At the r2SCAN+U level, CoFe5O8 (cobalt iron oxide) (P2/c, #13) shows a magnetic moment of 0.50 μB per atom.
At the PBEsol+DMFT at 600 K, paramagnetic level, Fe3(H2PO4)(PO4)(OH)5·H2O (Cm) (double counting: following, kelvin: 600) shows a paramagnet's gap by DMFT of 4.0 eV, a paramagnet's largest lasting local moment along one axis by DMFT of 4.7 μB and a largest instantaneous local moment along one axis by DMFT of 4.74 μB.
At the PBE level, CsVMo2O8 (cesium vanadium molybdenum oxide) (P-3m1, #164) shows a density of 3.51 g/cm³, an energy above competing phases of 0 meV/atom, a cohesive energy of 5.80 eV/atom and a states at Fermi level of 0.43 per eV per atom.
At the HSE06 with spin-orbit coupling level, Y2NbReN6 (yttrium niobium rhenium nitride) (R3, #146) shows an excess of the least direct gap over the band gap by HSE06 with spin-orbit coupling of 0.14 eV and a narrowing of HSE06's band gap by spin-orbit coupling of 0.15 eV.
According to r2SCAN, Cs2CaYBr6 (R3m) has a volume of 37.0 Å³ per atom.
According to RPBE against the same mixture, the Li-Ga compound Li5Ga2 (R-3m, #166) (compare: mixture) has an energy in RPBE above the mixture of its competing phases of -5 meV per atom.
According to PBE, Sr4MnO5 (strontium manganese oxide) (Pmmm, #47) has a formation energy of -2.48 eV per atom.
According to r2SCAN, Lu3Ni2CuGa3 (P-62m) (no spin) has a formation energy of -0.61 eV per atom.
According to G₀W₀@HSE06, Rb2O (rubidium oxide) (P42/mnm, #136) (start: HSE06) has a least direct gap by G0W0 from HSE06 of 2.43 eV and an excess of the least direct gap over the band gap by G0W0 from HSE06 of 0.14 eV.
At the r2SCAN level, Ba4Mn3SiO12 (R-3m, #166) shows a calculated least direct gap of 1.86 eV.
According to r2SCAN, Cs2K2Au2O (I4/mmm) has a calculated band gap of 1.05 eV.
At the DD-r2SCANH with spin-orbit coupling level, CsAuO2 (cesium gold oxide) (Cmcm, #63) shows an excess of the least direct gap over the band gap by DD-r2SCANH of 0.35 eV.
According to r2SCAN+rVV10, MnCrO3 (manganese chromium oxide) (P-1, #2) has a largest atomic moment of 3.19 μB and a magnetisation of 0.00 T.
At the PBEsol level, LaEuO2Se (Cmcm, #63) shows an energy to lift an f electron into the empty bands, in the Hubbard-I limit of 8.0 eV.
According to r2SCAN, CsCuBr2 (cesium copper bromide) (Cmcm, #63) has a magnetic moment of 0.00 μB per atom.
According to PBEsol, harmonic, AcSbS (P4/nmm, #129) has a lowest optical phonon at Γ (negative if imaginary) by PBEsol of -80 cm⁻¹, a highest phonon at Γ without the LO shift by PBEsol of 216 cm⁻¹, a lowest phonon among the waves that double the cell (negative if imaginary) by PBEsol of -82 cm⁻¹, a most imaginary phonon (negative, or 0 if there is none) by PBEsol of -82 cm⁻¹ and a top of the phonon spectrum by PBEsol of 244 cm⁻¹.
According to r2SCAN, Ca2VCo2Ge5 (calcium vanadium cobalt germanide) (Ibam, #72) (without spin polarization) has a formation energy of -0.37 eV per atom.
According to PBE, Lu2AlSi2 (lutetium aluminum silicide) (Immm, #71) has a formation energy of -0.68 eV per atom.
At the r2SCAN level, K2PbNi2(CN)4 (Fmm2, #42) shows a volume of 17.6 Å³ per atom.
According to r2SCAN+rVV10, Li2CrTcO4 (lithium chromium technetium oxide) (Cm, #8) has a volume of 8.9 Å³ per atom.
At the r2SCAN level, AgPS3 (C2/m) shows a volume of 22.3 Å³ per atom. In the lab, it shows a volume of 21.13 Å³/atom (diffraction).
According to G₀W₀@r2SCAN (with r2SCAN's spin-orbit coupling added), NaAgF4 (sodium silver fluoride) (I4/mcm, #140) has a calculated least direct gap by G0W0 with spin-orbit coupling of 5.20 eV and a calculated excess of the least direct gap over the band gap by G0W0 with spin-orbit coupling of 0.07 eV.
At the r2SCAN level, Cu2BeO3 (I-4m2) shows a density of 5.43 g/cm³ and an energy above competing phases of 29 meV/atom.
According to r2SCAN, CsAu3O4 (cesium gold oxide) (C2/m, #12) has a shear modulus of 10 GPa and a Young's modulus of 26 GPa.